{"compound": "tetragonal CsLiSnN2", "space_group": "P-4m2", "method": "GGA-PBE", "remark": "doubtful: it includes the strain energy of another functional's geometry", "ΔEf [eV per atom]": 0.08}
{"compound": "D03 Fe3Si", "system": "at 10 GPa", "method": "GGA-PBEsol", "total magnetic moment per atom [μB/atom]": 1.08, "measured": "Fe3Si (Fm-3m) at ambient pressure: saturation moment per atom 1.2 μB (saturation magnetization)"}
{"compound": "GeSi2", "space_group": "P-3m1", "method": "AM05", "hole effective mass (harmonic mean over directions) [m_e]": 0.179}
{"compound": "tetragonal SrTiO3", "space_group": "I4/mcm", "method": "DFT-LDA", "remark": "doubtful: it includes the strain energy of another functional's geometry", "energy per atom referenced to the P63/mmc structure [meV atom⁻¹]": -55.88}
{"compound": "HfZrTiO6", "space_group": "P3m1", "method": "GGA-PBE", "mean atomic volume [A^3/atom]": 10.5}
{"compound": "Li2CaSiO4", "space_group": "P3121", "system": "+1.2% uniaxial strain along [0001]", "method": "PET-OMat-S (machine-learned potential)", "ΔE vs. the undeformed cell [meV atom⁻¹]": 0.841, "applied uniaxial stress (σ > 0 for tension) [GPa]": 2.054}
{"compound": "orthorhombic WMoO6", "space_group": "Amm2", "system": "+3% uniaxial strain along [010]", "method": "PBE0@PBE", "computed Eg [eV]": 3.90}
{"compound": "monoclinic GaAlS3", "space_group": "Cm", "method": "MACE-MPA-0 (machine-learned potential)", "remark": "without LO-TO splitting", "maximum zone-center phonon frequency (no LO-TO splitting) [cm-1]": 447}